Within r2SCAN+D3(BJ)+SOC, Sc3ZnAl2 (P4/mmm) is found to have a volume per atom of 19 Å^3/atom. Zr4In2BO (P-3m1) was studied in DFT (PBEsol), where its lowest Γ-point phonon frequency excluding acoustic modes (imaginary reported as negative) equals 60.65 cm-1, its phonon resistivity ρph perpendicular to c at room temperature equals 36.69 uOhm cm, its ρph(300 K) along c equals 112.4 uOhm cm, its electron-phonon coupling strength λ equals 0.498 and its electron mean free path λ (300 K) equals 5.186 nm. LaPt2PdSi2 (P-3m1) was studied in MACE-MPA-0 (machine-learned potential), where its volume per atom equals 18 Å^3/atom. Ti6InBi (Pm-3) was studied in N12, where its lowest Γ-point phonon frequency excluding acoustic modes (imaginary reported as negative) equals 70.06 cm-1. Within DFT (PBEsol), Ir2ZnAl (P4/mmm) is found to have a D(E) averaged from about 0.2 eV below to about 0.2 eV above EF of 0.245 states/eV per atom, an average vF of 8.849 10⁵ m/s, a G_VRH of 118.6 GPa, a Young's modulus (Voigt–Reuss–Hill average) of 305.9 GPa, a single-crystal elastic constant C11 of 373.1 GPa and a single-crystal elastic constant C12 of 177.7 GPa. MnNiCu2 (I4/mmm) (lattice fixed to that of MnPtCu2) was studied in r2SCAN meta-GGA, where its D(E) averaged from about 0.2 eV below to about 0.2 eV above EF equals 0.438 states/eV per atom, its average vF equals 5.604 10⁵ m/s, its degree of spin polarisation around EF equals -32.82 % and its maximum site-projected spin moment equals 4.052 μ_B. BiCuSeO (P4/nmm) (3 GPa) was studied in PET-OMAD-S (machine-learned potential), where its volume per atom equals 16 Å^3/atom. Within HSE06+D3, TiSe2Cl2 (P-1) (lattice fixed to that of ZrSe2Cl2) is found to have a calculated bandgap energy of 1.8 eV. PbVO2H (P4/mmm) was studied in SOGGA (remark: not the ground state; doubtful; without LO-TO splitting), where its ω_max(Γ) equals 1054 cm-1. Within SevenNet-0 (machine-learned potential), Na2ZnGeS3Te (Cm) is found to have a bulk modulus B0 of 29 GPa. Pd2In3 (P-3m1) (-0.8% biaxial strain in the (0001) plane) was studied in HSE03 (remark: doubtful: the k-mesh, or the interpolation on it, may be too coarse; without LO-TO splitting), where its ω_max(Γ) equals 180 cm-1. In the lab, MgGeN2 (Pna21) shows a band gap of 4.28 eV (film, optical transmittance). Within DFT-LDA, magnesium germanium nitride (P3m1) is found to have a calculated Eg^dir of 0.383 eV. iron tetranitride (P-1) (-3% isotropic strain within the (001) plane) was studied in DFT-LDA, where its calculated bandgap energy equals 0.0 eV. Within DFT (PBEsol), TiPtSi (Pnma) (remark: without LO-TO splitting) is found to have an ω_max(Γ) of 452 cm-1. W2IrRu (Cmmm) was studied in DFT (PBEsol), where its volume per atom equals 15 Å^3/atom. Within HISS+SOC, Zr2P2O (C2/m) ((100) biaxial strain, ε∥ = -3%, ε⊥ = 0) is found to have a D(E) averaged from about 0.2 eV below to about 0.2 eV above EF of 0.089 states/eV per atom, a strain energy of 31.03 meV per atom and an average in-plane stress (tensile positive) of -9.360 GPa. MgSnS2 (P63mc) was studied in r2SCAN+rVV10, where its volume per atom equals 25 Å^3/atom. TiW3 (P4/mmm) was studied in HISS (remark: without LO-TO splitting), where its ω_max(Γ) equals 326 cm-1. Experimentally, Al0.5In0.5P (alloy, F-43m) has a smallest direct gap of 2.69 eV (film, 5 K). CuPt-type InAlP2 was studied in PBEsol+D3, where its calculated Eg^dir equals 1.477 eV. Ir2PdPtO8 (Immm) was studied in r2SCAN meta-GGA, where its avg. distance from Pt to its 6 NNs equals 1.997 Å. Within r2SCAN meta-GGA, CoCuAl2 (Cmme) is found to have a mass density of 6.034 g/cm³, an average nearest-neighbor distance ⟨dNN⟩ of 2.480 Å, a lattice constant a of 4.970 Å, a b-axis lattice constant of 7.830 Å, a cell length c of 4.992 Å and an avg. NN distance at the Co site (14 neighbors) of 2.677 Å. Within AM05, HfTi2Cr (Immm) is found to have a D(E) averaged from about 0.2 eV below to about 0.2 eV above EF of 1.188 states/eV per atom and an average vF of 2.606 10⁵ m/s. Within HISS, VCu2 (Immm) is found to have a lowest Γ-point phonon frequency excluding acoustic modes (imaginary reported as negative) of -296.5 cm-1. Within DFT (PBEsol), Ga2AlPSb2 (P3m1) (-1.5% [1-100] uniaxial strain) is found to have a D(E) averaged from about 0.2 eV below to about 0.2 eV above EF of 0.043 states/eV per atom, a strain energy of 1.509 meV per atom and a uniaxial stress σ (positive in tension) of -1.266 GPa.